PET-OMat-S (machine-learned potential) gives AlIn3O6 [R3] (+1.6% biaxial strain in the (0001) plane) an energy relative to the unstrained structure of 6.418 meV atom⁻¹ and a mean in-plane stress (negative in compression) of 5.308 GPa.

LDA predicts that ZrSi4CGe4 [R3m, No. 160] has an E_form of 0.3 eV per atom.

r2SCAN gives ordered In0.25Sc0.75N [P-6m2, No. 187] a CBM effective mass of 0.28 m₀.

CHGNet 0.3.0 (machine-learned potential) gives rock-salt InN a Hill shear modulus of 34.48 GPa, a Young's modulus E in the Hill approximation of 92.68 GPa, an elastic modulus C11 of 133.4 GPa, an elastic modulus C12 of 81.92 GPa, an elastic modulus C44 of 41.95 GPa and a ν_H of 0.344.

HSE06@PBE gives SnSi2O6 [C222] (+1.6% biaxial strain in the (001) plane) a calculated minimum direct energy gap of 5.155 eV.

LDA predicts that ordered Sn0.5Si4.5C [Cm, No. 8] has an E_form of 0.2 eV per atom.

PBE predicts that ordered HgS0.5Se0.5 [Cm, No. 8] has a volume per atom of 28 Å³ per atom.

PBE predicts that HfO2 [P42/nmc] (-1% biaxial strain in the (001) plane) has a volume per atom of 11 Å³ per atom. In the lab, unstrained HfO2 (P21/c) shows a volume of 11.53 Å³/atom (diffraction).

PBE predicts that Si3Fe [Fm-3m] has a volume per atom of 12 Å³ per atom.

LDA predicts that CdMnTe2 [Cm, No. 8] (biaxially strained by +1.5% in the (001) plane) has a calculated band-gap energy of 0.8 eV. When unstrained CdMnTe2 (alloy, F-43m) is measured, the band gap is 2.1 eV (293 K, optical absorption edge).

PET-OMat-S (machine-learned potential) gives MnFe2 [Fmmm, No. 69] a lowest zone-centre optic mode frequency (negative when imaginary) of 122.5 cm^-1.

LDA predicts that MoSSe [P-6m2] (at 2 GPa) has a volume per atom of 18 Å³ per atom.

r2SCAN predicts that Cu6SeTe5 [P3m1] (at 1.5 GPa) has a density of electronic states g(E) within roughly 0.4 eV on either side of the Fermi level of 0.338 states/eV per atom.

PBE predicts that CdNaO2 [P4/mmm, No. 123] has a calculated band-gap energy of 0.0 eV.

WC gives AlF3 [Pm-3m] (-1% biaxial strain in the (001) plane) an energy relative to the unstrained structure of 2.684 meV atom⁻¹ and a mean in-plane stress (negative in compression) of -3.582 GPa.

GW (G₀W₀@PBE) gives B1 LiH (biaxially strained by -3.6% in the (111) plane) a calculated band-gap energy of 4.8 eV.